Within r2SCAN, a neutral Zr-on-Ti antisite defect (Zr_Ti) in hafnium zirconium titanium nitride (HfZrTiN3) (P3m1) (24-atom cell) is found to have a density of states within about 0.4 eV of the Fermi level of 0.329 states/eV per atom. The neutral Mo vacancy (V_Mo) in GaMo2C MAX phase (32-atom cell) was studied in PBEsol, where its density of states within about 0.4 eV of the Fermi level equals 0.537 states/eV per atom. The neutral Mo vacancy (V_Mo) in MoTaS2Se2 (P-6m2) (24-atom cell) was studied in rev-vdW-DF2, where its density of states within about 0.4 eV of the Fermi level equals 0.670 states/eV per atom. Within r2SCAN, Cd replacing Al (Cd_Al) (4-fold site) in intermetallic PtCuAl4 (R-3m) (1 in 16) is found to have a density of states within about 0.4 eV of the Fermi level of 0.335 states/eV per atom. L10 NiCo was studied in PBEsol, where its density of states within about 0.4 eV of the Fermi level equals 1.172 states/eV per atom, its spin polarisation near the Fermi level equals -69.94 % and its largest spin moment on one atom equals 1.650 μB. In experiments on NiCo (alloy, Fm-3m), the ordered moment is 1.8 μB (for Co, neutron diffuse scattering). ruthenium iridium bromide (RuIrBr6) (P-31m) was studied in r2SCAN, where its density of states within about 0.4 eV of the Fermi level equals 0.334 states/eV per atom. Within r2SCAN+rVV10, L10 NiCu (remark: doubtful) is found to have a density of states within about 0.4 eV of the Fermi level of 1.051 states/eV per atom. Al replacing Ge (Al_Ge) in Ge2SiC (P-4m2) (1 in 16) was studied in GFN1-xTB (tight binding), where its density of states within about 0.4 eV of the Fermi level equals 0.172 states/eV per atom. Within PBE, Ge replacing Si (Ge_Si) (site 1 of 2) in platinum palladium silicide (PtPdSi2) (P2_1/m) (under -3% of biaxial strain in the (010) plane (on the ordered crystal's own axes), 25% Ge) is found to have a density of states within about 0.4 eV of the Fermi level of 0.240 states/eV per atom. Within PBEsol, a neutral Sn-on-Nb antisite defect (Sn_Nb) in A15 triniobium tin (Pm-3n) (32-atom cell) is found to have a density of states within about 0.4 eV of the Fermi level of 0.841 states/eV per atom. A Ga substitutional (Ga_Pd) in face-centered cubic palladium (1 in 27) was studied in WC (remark: doubtful), where its density of states within about 0.4 eV of the Fermi level equals 1.429 states/eV per atom. Vanadium replacing Zr in zirconium tantalum nitride (ZrTaN2) (P-6m2) (1 in 9) was studied in PBE, where its density of states within about 0.4 eV of the Fermi level equals 0.347 states/eV per atom. The neutral O vacancy (V_O) (site 6 of 6) in hafnium zirconium tantalum oxide (Hf2ZrTaO8) (Amm2) (24-atom cell) was studied in PBEsol (remark: doubtful), where its density of states within about 0.4 eV of the Fermi level equals 0.226 states/eV per atom. Within PBEsol, Sn4Si4C5Ge3 (Pm) is found to have a density of states within about 0.4 eV of the Fermi level of 0.160 states/eV per atom. intermetallic Ta6In5 (P6_3/mmc) was studied in r2SCAN, where its density of states within about 0.4 eV of the Fermi level equals 0.453 states/eV per atom. Within PBEsol, tantalum tungsten nitride (TaWN2) (Imm2) is found to have a density of states within about 0.4 eV of the Fermi level of 0.354 states/eV per atom. Within WC, hexagonal close-packed aluminum (10-10) (9.8 Å film) is found to have a density of states within about 0.4 eV of the Fermi level of 0.460 states/eV per atom. B replacing C (B_C) (next to 2 Hf and 4 Ti) in Ti2Hf4C3N3 (C2/m) (16.7% B) was studied in r2SCAN, where its density of states within about 0.4 eV of the Fermi level equals 0.232 states/eV per atom. Within PBE, strontium cobalt oxide (Sr2Co2O5) (P4/mmm) (remark: doubtful) is found to have a density of states within about 0.4 eV of the Fermi level of 0.539 states/eV per atom and a spin polarisation near the Fermi level of -82.22 %. Within PBE, In replacing Au (In_Au) in intermetallic Au2CuSn3 (R-3c) (12.5% In) is found to have a density of states within about 0.4 eV of the Fermi level of 0.358 states/eV per atom. Within PBE, As replacing S (As_S) (next to 3 Zr) in zirconium molybdenum sulfide (ZrMoS4) (P-6m2) (25% As) is found to have a density of states within about 0.4 eV of the Fermi level of 0.281 states/eV per atom. Within PBEsol, iridium platinum silicide (IrPt3Si4) (Pm) is found to have a density of states within about 0.4 eV of the Fermi level of 0.216 states/eV per atom. Within LDA, WNbSSe3 (P3m1) (remark: doubtful) is found to have a density of states within about 0.4 eV of the Fermi level of 0.406 states/eV per atom. Ge3C (P3m1) was studied in PBEsol, where its density of states within about 0.4 eV of the Fermi level equals 0.209 states/eV per atom. Within vdW-DF, the neutral W vacancy (V_W) in tantalum tungsten sulfide (TaWS4) (P-6m2) (24-atom cell) is found to have a density of states within about 0.4 eV of the Fermi level of 0.638 states/eV per atom. Within LDA, ordered Al0.25In0.75 (I4/mmm) (remark: doubtful) is found to have a density of states within about 0.4 eV of the Fermi level of 0.410 states/eV per atom. Within PBE, S replacing N (S_N) (next to 1 Mo and 2 W) in tungsten molybdenum aluminum nitride (WMo2AlN4) (P1) (1 in 12) is found to have a density of states within about 0.4 eV of the Fermi level of 0.380 states/eV per atom. A neutral Zr vacancy (site 1 of 3) in Zr6C5N (P-3m1) (36-atom cell) was studied in PBEsol, where its density of states within about 0.4 eV of the Fermi level equals 0.207 states/eV per atom. Al substituting for Si (12-fold site) in TiSi2 (C2/c) (1 in 20) was studied in LDA, where its density of states within about 0.4 eV of the Fermi level equals 0.277 states/eV per atom. fluorite-type Ga2Au was studied in PBE, where its density of states within about 0.4 eV of the Fermi level equals 0.330 states/eV per atom. The neutral O vacancy (V_O) (next to 1 Ir and 2 Ti) in titanium iridium oxide (TiIrO4) (P-42_1m) (24-atom cell) was studied in vdW-DF-cx, where its density of states within about 0.4 eV of the Fermi level equals 0.352 states/eV per atom. Within r2SCAN, C15 ZrV2 (Fd-3m) is found to have a density of states within about 0.4 eV of the Fermi level of 1.967 states/eV per atom.